Calculated properties

formula, symmetry, case, functional, volume [Å³ per atom], experiment
RhMo2C, P63/mmc, -, r2SCAN, 13, -
Cu3MoTi4, P4mm, -, r2SCAN, 15, -
Au2GeS3, Cc, -, PBEsol, 22, -
HgAg2SiS3Se, Cm, -, HSE06, 23, -
Cu4Cd, I4/m, -, HSE06, 14, -
MoW2TiSi8, Pmmm, -, PET-OMat-S (machine-learned potential), 14, -
CsZnSbBrCl5, P1, -, PBEsol, 33, -
ZnAgAu2, P4/mmm, -, r2SCAN, 17, -
spinel germanium(IV) nitride, -, under uniaxial strain of -1.5% in the [111] direction, PBEsol, 10, -
AgAlSiTe4, I-4, -, SG4, 29, -
TaBiCaBaO6, R3, -, HSE06, 15, -
Ba4Se3SI4, C2, -, HSE06, 39, -
Cu2BaO3, Cmmm, -, r2SCAN-L, 15, -
HgPb4S5, R-3m, -, revPBE0, 26, -
Ti3IrPdIn3, P-6, -, PBEsol, 18, -
B2Ga2Al3As7, R3m, -, r2SCAN, 20, -
GaLuO3, R32, -, PET-MAD-S 1.6 (machine-learned potential), 12, -
In4NSbPAs, Cm, under uniaxial strain of +0.75% in the [010] direction, PET-OMat-S+D3(BJ) (machine-learned potential), 25, -
nickel(II) metavanadate, C2/m, -, HSE06, 13, NiV2O6 (P-1): volume = 10.88 Å³/atom (diffraction)
BiPtSc, F-43m, -, SCAN, 22, -
CuPdSr2, R3m, biaxially strained by -3% in the (11-20) plane, r2SCAN, 31, -
CdLiRbS2, I-4m2, -, LDA, 22, -
HfZrSnSe6, R3, -, HSE06+D3(BJ), 24, -
KNa2Au3SbAs, R3m, -, PBEsol+D3, 24, -